Compound	Symmetry	System	experiment	Theory	Remark	Result
MoO3	-	sheet, +1.5% biaxial strain in its plane	-	PBE0@PBE	-	electron affinity 5.89 eV
rhombohedral LuMnNi4In2	R-3m	+1.6% biaxial strain in the (0001) plane	-	DFT (PBE)	-	lattice constant a 4.472 Å; lattice constant c 21.58 Å; density 9.252 g/cm³; mean distance to the nearest neighbour 2.595 Å; shortest distance from Ni to its first shell of neighbours 2.533 Å; longest distance from Ni to its first shell of neighbours 3.095 Å
monoclinic Ni2OTe	P2_1/m	-	-	DFT (PBE)	-	mean distance from the Ni site to its 3 nearest neighbours 2.155 Å
orthorhombic Nb2WMoSe8	Imm2	+1% biaxial strain in the (010) plane	-	PBE+D3(BJ)	-	energy relative to the unstrained cell 2.394 meV/atom; mean in-plane stress, positive in tension 1.992 GPa
orthorhombic CoAl2	Fddd	-	-	PET-OMat-S (machine-learned potential)	-	lowest optical phonon at the zone centre (negative if imaginary) 85.40 cm⁻¹
tetragonal Ga5P2As3	I-4m2	-2.4% biaxial strain in the (001) plane	unstrained GaAs0.6P0.4 (alloy, F-43m): band gap = 1.91 eV (300 K)	DFT-LDA	-	calculated band gap 0.98 eV
hexagonal ZrCo6Ge6	P6/mmm	+1.6% biaxial strain in the (11-20) plane	-	WC	-	density of states within about 0.4 eV of the Fermi level 0.816 states/eV per atom; energy relative to the unstrained cell 8.051 meV/atom; mean in-plane stress, positive in tension 5.943 GPa
L21 NbRu2Al	-	-	-	DFT (PBE)	-	density of states within about 0.2 eV of the Fermi level 0.071 states/eV per atom
orthorhombic In3NPAs	Imm2	-	-	PBEsol+D3(BJ)	-	lowest optical phonon at the zone centre (negative if imaginary) 40.32 cm⁻¹
cubic TaVCo4	F-43m	-3.6% uniaxial strain along [001], other dimensions held	-	DFT-LDA	-	density of states within about 0.2 eV of the Fermi level 1.687 states/eV per atom; largest spin moment on one atom 0.000 μB
tetragonal GaAlP2	P-4m2	at 1.5 GPa	-	GFN1-xTB (tight binding)	-	volume 21.5 Å³/atom
rhombohedral LuCoFeO4	R3m	-	-	DFT (PBE)	-	net magnetic moment 1.14 μB/atom
monoclinic NiVBiO6	Cc	-	-	DFT (PBEsol)	-	formation energy -1.31 eV/atom
tetragonal Ba2HfO4	I4/mmm	-	-	PET-MAD-S 1.6 (machine-learned potential)	-	shear modulus (Hill average) 65.04 GPa; Young's modulus (Hill average) 164.4 GPa; elastic constant C11 238.6 GPa; elastic constant C12 54.42 GPa; elastic constant C13 65.44 GPa; elastic constant C33 198.3 GPa
tetragonal ErFe4C4	P4_2/nmc	-	-	DFT (PBE)	-	formation energy 0.11 eV/atom
monoclinic GaAl6SbAs6	Cm	-	-	r2SCAN meta-GGA	doubtful	hole mass (harmonic mean over directions) 0.374 m_e
Na2Mn3TaO8	P63mc	-	-	PBE+U	-	volume 11.9 Å³/atom
monoclinic VPt2Se6	C2/m	-	-	r²SCAN+rVV10	-	net magnetic moment 0.18 μB/atom
In4P2AsSb	P-4m2	at 8 GPa	-	PBE+D4	-	lowest optical phonon at the zone centre (negative if imaginary) 22.06 cm⁻¹
chalcopyrite-type LiPN2	-	-1% biaxial strain in the (001) plane	-	optB88-vdW	-	mean electron effective mass 0.45 m_e
cubic Ni	Fm-3m	-2.25% uniaxial strain along [110]	unstrained Ni (Fm-3m): band gap = 0 eV (a metal, no gap)	DFT (PBE)	-	calculated band gap 0.00 eV
monoclinic TaNbO5	Pm	-	-	GW (G₀W₀@PBE)	-	calculated smallest direct gap 3.941 eV
monoclinic In3Al3Sb3PAs2	Cm	at 0.5 GPa	-	PBE0	-	calculated band gap 1.40 eV
cubic TiPd2Zn	Fm-3m	-	-	optB88-vdW	-	calculated band gap 0.00 eV
hexagonal CsAuO2	P6_3/mmc	-	-	WC	-	calculated band gap 0.00 eV
orthorhombic NbMo	Cmmm	-	-	TPSS	-	density of states within about 0.2 eV of the Fermi level 0.637 states/eV per atom; mean Fermi velocity 7.491 10⁵ m/s
rhombohedral In2B3NAs4	R3m	-	-	r²SCAN+rVV10	-	density of states within about 0.2 eV of the Fermi level 0.183 states/eV per atom
orthorhombic RhCu3	Cmme	-	-	vdW-DF	-	volume 13.5 Å³/atom
CsCl-type CoAl	-	-	-	DFT (PBEsol)	-	volume 11.3 Å³/atom
GaAlN2	R3m	-	-	PET-OMat-S (machine-learned potential)	without LO-TO splitting	highest zone-center phonon frequency 694 cm-1
rhombohedral ScZnInO4	R3m	-	-	DFT (PBE)	-	mean electron effective mass 0.31 m_e
orthorhombic Cu2InAlO4	Imm2	-1% biaxial strain in the (100) plane	-	DFT (PBEsol)	-	mean electron effective mass 0.57 m_e